Computed values

## Se5Te (C2, monoclinic)
HSE06 results
calculated band gap: 0.85 eV

## Al2PAs (P-4m2, tetragonal)
HSE06@PBE results
calculated band gap: 1.89 eV

## wurtzite zinc telluride (P6_3mc, hexagonal)
PBE results
calculated band gap: 1.14 eV
experiment: ZnTe (P63mc): band gap 2.3 eV (nanostructure, micro-photoluminescence of single nanowires at room temperature)

## Sn4SSe7, two-dimensional structure
PBE results
calculated band gap: 0.77 eV

## Au2BiGaO4 (P-3m1, trigonal)
HSE06@PBE results
calculated band gap: 0.97 eV

## InAlN2 (P3m1, trigonal)
HSE06@PBE results
calculated band gap: 1.66 eV
experiment: Al0.5In0.5N (alloy, wurtzite, P63mc): optical gap 2.56 eV (film, sputtered on sapphire, degenerate n-type 10^20-10^21 cm-3, Burstein-Moss shifted)

## ZnGeCl6, two-dimensional structure
HSE06@PBE results
calculated band gap: 4.05 eV

## MoTaS4 (P-6m2, hexagonal)
PBE+D3(BJ) results
calculated band gap: 0.00 eV

## BiSbS3 (C2/m, monoclinic)
HSE06 results
calculated band gap: 0.68 eV

## 4H-SiC (P63mc)
LDA results
calculated band gap: 2.18 eV
experiment: band gap 3.27 eV (4H, 298 K)

## GeSi3 (Cm, monoclinic), (001) biaxial strain, ε = -1%
AM05 results
calculated band gap: 0.39 eV

## galena (lead(II) sulfide), under uniaxial strain of +4.5% in the [110] direction, other dimensions fixed
GW (G0W0@LDA) results
calculated band gap: 0.83 eV
experiment: unstrained PbS (galena, Fm-3m): band gap 0.4 eV

## AlB3N4 (Pm, monoclinic), -2% uniaxial deformation along [100]
GW (G0W0@PBEsol) results
calculated band gap: 4.25 eV

## NbTi5O12 (C2/m, monoclinic), (001) biaxial strain, ε = -0.8%
PBE results
calculated band gap: 0.00 eV

## Sr2ZrSnO6 (P4/mmm)
HSE06@PBE results
calculated band gap: 4.40 eV

## PdBrCl (Cc, monoclinic)
HSE06@PBE results
calculated band gap: 1.98 eV

## Gd2NClI2 (P-4m2)
PBEsol results
remark: doubtful: the gap is so narrow that the bands may be crossed or inverted
calculated band gap: 0.13 eV

## BiSbTe3, two-dimensional structure, in-plane εxx = εyy = +3%
rSCAN results
calculated band gap: 0.72 eV

## KScZr2O6 (I-42m, tetragonal), lattice fixed to that of KScTi2O6
PBE+U results
calculated band gap: 3.52 eV

## Ge2InGaTe5 (P3m1, trigonal)
rev-vdW-DF2 results
calculated band gap: 0.00 eV

## Ga5InN6 (R3)
LDA results
calculated band gap: 1.50 eV

## LiO (P-62m)
PBEsol results
calculated band gap: 2.02 eV
experiment: LiO (P63/mmc): optical gap 3.0 eV (powder, 295 K, UV/Vis diffuse reflectance)

## CuCdO2 (P3m1, trigonal), lattice fixed to that of CuZnO2
PBEsol results
calculated band gap: 0.00 eV

## ScAlN2 (R-3m)
LDA results
calculated band gap: 0.64 eV

## CrMoCN (R3m)
AM05 results
calculated band gap: 0.00 eV

## ScGa2AlO6 (R3, rhombohedral)
PBE results
calculated band gap: 3.73 eV

## wurtzite GaP (P63mc)
HSE06 results
calculated band gap: 2.22 eV
experiment: GaP (P63mc): band gap 2.19 eV (nanostructure, film, 10 K, photoluminescence excitation)

## La2SSe2 (P-6m2, hexagonal), (10-10) biaxial strain, ε = -1.2%
GW (G0W0@PBE) results
calculated band gap: 1.99 eV

## Cr2HfTiN4 (P2/m), +1.2% shear strain between [100] and [010]
WC results
calculated band gap: 0.00 eV

## CoNi6Cu (P4/mmm, tetragonal)
PBE results
calculated band gap: 0.00 eV

## KLiAu2S2 (Amm2, orthorhombic), (001) biaxial strain, ε = +1.6%
HSE06@PBE results
calculated band gap: 2.75 eV

## SnSiO4 (C222_1, orthorhombic)
B3LYP results
calculated band gap: 4.94 eV